Calculated properties

crystal & symmetry & system & measured & method & computed band gap [eV] \\
\hline
Rb2Co4O7 & C2 & - & - & r2SCAN+U & 1.5 \\
lithium metaborate & Aem2 & - & LiBO2 (P21/c): optical gap 7.56 eV (vacuum-UV transmission cutoff) & r2SCAN & 6.3 \\
LuMg2AlTe5 & R-3m & - & - & HSE06 & 0.1 \\
beryllium carbonate & Pma2 & start: r²SCAN & - & GW (G₀W₀@r2SCAN) & 10.0 \\
EuPbBi2 & P4/mmm & - & - & r2SCAN+rVV10 & 0.0 \\
TlSnF3 & Cm & - & - & r2SCAN+rVV10 & 3.5 \\
FeIr3 & Pmm2 & - & - & r2SCAN & 0.0 \\
NaLi2BeAlS4 & P21 & - & - & DD-r2SCANH & 6.2 \\
NiMnF6 & P-31c & - & - & r2SCAN+U & 2.7 \\
SrReRhSi2 & P4/nmm & - & - & r2SCAN & 0.0 \\
Ca2NiCoN2 & Pmmm & - & - & r2SCAN & 0.1 \\
Na4Mg(SCN)6 & P-31c & - & - & r2SCAN & 4.9 \\
Y2In3N5 & Cmcm & - & - & r2SCAN & 0.9 \\
RbB2F7 & Imm2 & - & - & r2SCAN0 & 11.2 \\
Rb2PbO3 & Cmc21 & - & - & HSE06 & 2.8 \\
LaBi2O4Cl & P4/mmm & - & LaBi2O4Cl (P21/c): band gap 2.79 eV (powder, optical absorption edge) & HSE06 & 2.2 \\
Tl2HgSnSe4 & I-42m & - & band gap 1.26 eV & HSE06 & 1.3 \\
CuNi2Cl6 & C2/m & - & - & r2SCAN+rVV10 & 0.4 \\
WMoO3N & Pc & - & - & r2SCAN & 0.6 \\
Ca2NI & R-3m & - & - & r2SCAN+rVV10 & 2.7 \\
Ta3TeI7 & P3m1 & - & - & HSE06 & 1.1 \\
MnBe4Si & F-43m & - & - & r2SCAN & 0.0 \\
Rb2W2NCl5 & P4/mmm & - & - & r2SCAN+U+rVV10 & 1.4 \\
orthorhombic AIS & - & - & band gap 1.98 eV (300 K, polarized electroreflectance) & DD-r2SCANH with spin-orbit coupling & 2.0 \\